Calculations on GaMnY (P4/nmm) with DFT (PBEsol) yield an E_form of -0.32 eV/atom.
With LAK, we obtain for Ti2S3Se (P3m1) an electronic density of states near the Fermi level (within about 0.2 eV) of 0.130 states/eV per atom.
In experiments on unstrained BaO3Ti (P4mm), the highest zone-centre phonon is 515 cm⁻¹ (single crystal, Raman). Calculations on tetragonal perovskite BaO3Ti (+1% [100] uniaxial strain) with SevenNet-l3i5 (machine-learned potential) (remark: without LO-TO splitting) yield a highest-frequency Γ mode without LO–TO splitting of 554 cm⁻¹.
With r2SCAN meta-GGA, we obtain for a two-dimensional (2D) nanosheet of MoS4Sn an E_vac − EF of 6.07 eV.